| Compound | Space group | Case | Functional | Remark | Result | measured |
|---|---|---|---|---|---|---|
| monoclinic VPtTe$_{4}$ | P2/m | - | PBE+D3(BJ) | - | net magnetization 0.27 μB/atom | - |
| hexagonal ordered In$_{0.25}$Al$_{0.75}$ | P-6m2 | - | PET-MAD-S 1.6 (machine-learned potential) | - | formation energy per atom 0.15 eV atom⁻¹ | - |
| trigonal ordered In$_{0.25}$Ga$_{0.75}$S | P3m1 | - | r²SCAN+D3(BJ) | - | orientationally averaged effective hole mass (harmonic average) 0.462 m0 | - |
| trigonal PdPtSbNa | P3m1 | - | PET-MAD-S 1.6 (machine-learned potential) | - | Hill shear modulus 15.84 GPa; polycrystalline Young's modulus (Hill) 44.55 GPa; C11 89.55 GPa; C12 81.10 GPa; C13 54.41 GPa; C33 165.3 GPa | - |
| tetragonal TaCuAl$_{2}$ | I4/mmm | - | EAM (force field) | doubtful: it relaxed to a cell whose proportions differ from the given one's by over 8% | atomic volume 15.4 Å^3/atom | - |
| orthorhombic GaVO$_{4}$ | Cmmm | - | DFT-PBE | - | ρ$_{calc}$ 5.006 g cm⁻³; mean nearest-neighbour distance 1.893 Å; cell length a 6.352 Å; cell parameter along the b axis 6.701 Å; c-axis lattice parameter 2.878 Å; mean distance between the gallium site and the 6 closest atoms 1.998 Å | - |
| Ba2MnMoSe6 | I4/m | - | DFT (LDA) | not the ground state; doubtful | spin polarisation in the vicinity of the Fermi level -46.39 %; maximum spin magnetic moment on a single atom 3.213 μ_B | - |
| ScAl2BiO6 | R3 | - | DFT-PBE | - | atomic volume 10.8 Å^3/atom | - |
| cubic perovskite CsHgF$_{3}$ | - | - | PET-MAD-S 1.6 (machine-learned potential) | - | atomic volume 19.3 Å^3/atom | volume = 19.09 Å³/atom (diffraction) |
| orthorhombic VRu$_{2}$IrO$_{8}$ | Imm2 | under 10 GPa | DFT-r2SCAN | - | theoretical bandgap energy 0.00 eV | - |
| rhombohedral LiPF$_{6}$ | R-3 | (0001) in-plane biaxial strain of +1% | mBJ | - | conduction-band effective mass 1.62 m0 | - |
| rhombohedral ordered ScTe$_{0.5}$Se$_{0.5}$ | R-3m | - | DFT-PBEsol | - | formation energy per atom -1.44 eV atom⁻¹ | - |
| HgAu$_{2}$SiS$_{4}$ | - | 2D slab | HSE06@PBE | - | theoretical direct gap E$_{g}$,dir 1.944 eV | - |
| rock-salt ZrN | Fm-3m | - | DFT-r2SCAN | - | atomic volume 12.1 Å^3/atom | volume = 11.99 Å³/atom (diffraction) |
| orthorhombic ordered GaP$_{0.25}$As$_{0.75}$ | Amm2 | - | B3PW91 | - | theoretical direct gap E$_{g}$,dir 1.913 eV | GaP0.25As0.75 (alloy, F-43m): band gap = 1.72 eV (film, photoluminescence) |
| rhombohedral Mo$_{6}$Cr$_{7}$ | R-3m | - | MACE-MPA-0 (machine-learned potential) | without LO-TO splitting | maximum zone-center phonon frequency (no LO-TO splitting) 205 cm⁻¹ | - |